DFT results

crystal & space group & system & method & result & experiment \\
\hline
zirconium titanate & #121 & treated as non-magnetic & r2SCAN meta-GGA & calculated minimum vertical gap between the valence and conduction bands 2.61 eV & ZrTiO4 (alloy, Pbcn): band gap = 3.65 eV (diffuse reflectance at room temperature) \\
Tl$_2$AgTaS$_4$ & #5 & - & r2SCAN+rVV10 & mean atomic volume 26 A^3/atom & Tl2AgTaS4 (P21/c): volume = 25.83 Å³/atom (diffraction) \\
LaNiN & P42/mmc & - & DFT (PBE) & total magnetic moment per atom 0.0 Bohr magnetons per atom & - \\
Ag$_2$HgSI$_2$ & #20 & - & r2SCAN meta-GGA & ΔE$_f$ -0.3 eV/atom & - \\
Cs$_5$AuAs$_2$ & #166 & - & r2SCAN+rVV10 & calculated bandgap energy 1.0 eV & - \\
KNa2MnF6 & P-3 & - & r2SCAN+U & theoretical density 3.12 g cm⁻³; energy above the lowest-energy combination of other phases 83 meV/atom & - \\
USbAs & #129 & - & r2SCAN meta-GGA & mean atomic volume 25 A^3/atom & volume = 24.32 Å³/atom (diffraction) \\
ScGaI6 & R3 & - & HSE06 hybrid DFT & calculated bandgap energy 2.1 eV & - \\
LuCuGe & #194 & treated as non-magnetic & r2SCAN meta-GGA & shear modulus G 63 GPa; elastic modulus (E) 156 GPa & - \\
TlInMo2O8 & P-3m1 & - & r2SCAN meta-GGA & theoretical density 4.80 g cm⁻³; energy above the lowest-energy combination of other phases 13 meV/atom; cohesive energy of the solid 5.15 eV/atom & - \\
Mg2MnF6 & P42/mnm & - & r2SCAN meta-GGA & ΔE$_f$ -3.5 eV/atom & - \\
Zr2FeH5 & I4cm & - & r2SCAN meta-GGA & mean atomic volume 8 A^3/atom & - \\
NaAg$_2$PS$_4$ & #121 & - & HSE06 hybrid DFT & calculated minimum vertical gap between the valence and conduction bands 3.19 eV & - \\
AlZnLi$_3$S$_4$ & #20 & - & r2SCANh & calculated bandgap energy 4.5 eV & - \\
Ba$_2$CuWO$_6$ & #139 & - & r2SCAN+rVV10 & mean atomic volume 13 A^3/atom & Ba2CuWO6 (I4/m): volume = 13.37 Å³/atom (diffraction) \\
Na$_5$Fe$_4$O$_9$ & #164 & - & r2SCAN+U & mean atomic volume 11 A^3/atom & - \\
CsMnCl$_4$ & #148 & - & DFT (PBE) & mean atomic volume 32 A^3/atom & - \\
RaBa$_3$Ta$_2$O$_9$ & #150 & - & r2SCAN meta-GGA & theoretical density 7.48 g cm⁻³; cohesive energy of the solid 6.46 eV/atom & - \\
K$_3$Mn$_2$OsH$_9$ & #166 & - & r2SCAN meta-GGA & r2SCAN saturation magnetization μ_0M_s 0.00 T & - \\
In4SnTeSe4 & R3m & - & r2SCAN+rVV10 & total magnetic moment per atom 0.0 Bohr magnetons per atom & - \\
RbBeAuS$_2$ & #69 & - & HSEsol & calculated bandgap energy 2.8 eV & - \\
Li2Cu3MgO6 & P-1 & - & r2SCAN meta-GGA & maximum local magnetic moment 0.57 μB; magnetic polarization J 0.00 T; FM stabilisation energy against the most favourable competing order -8 meV per magnetic atom & - \\
Mo & Im-3m & (211) surface & r2SCAN meta-GGA & surface energy σ 3.1 J/m² & Mo (Im-3m): mean surface energy = 1.96 J/m² (solid-vapor, at the melting point) \\
Ni$_3$TlPbS$_2$ & #166 & - & r2SCAN+rVV10 & mean atomic volume 17 A^3/atom & - \\
Cs$_2$KP & #194 & - & a fit to the RPA's screening (on r2SCAN's bands) & reciprocal screening length 1.06 Å⁻¹ & - \\
Na$_4$FeO$_5$ & #79 & - & r2SCAN+U & calculated bandgap energy 0.7 eV & - \\
Cs$_2$CaMgBi$_2$ & #72 & - & HSE06 hybrid DFT & calculated minimum vertical gap between the valence and conduction bands 1.51 eV & - \\
K$_2$Na$_2$Zn$_3$F$_{10}$ & #139 & - & r2SCAN meta-GGA & mean atomic volume 13 A^3/atom & - \\
KF$_3$ & #166 & - & r2SCAN meta-GGA & mean atomic volume 21 A^3/atom & - \\
Ni(ClO$_2$)$_2$Cl$_2$ & #12 & - & r2SCAN+U & ΔE$_f$ -0.2 eV/atom & - \\
Th$_2$NiC$_2$ & #139 & - & r2SCAN+rVV10 & theoretical density 10.50 g cm⁻³; energy above the lowest-energy combination of other phases -58 meV/atom; cohesive energy of the solid 7.08 eV/atom; DOS(E$_F$) 0.27 per eV per atom & - \\
Y$_3$AlC$_3$ & #51 & - & r2SCAN+D3 & ΔE$_f$ -0.5 eV/atom & - \\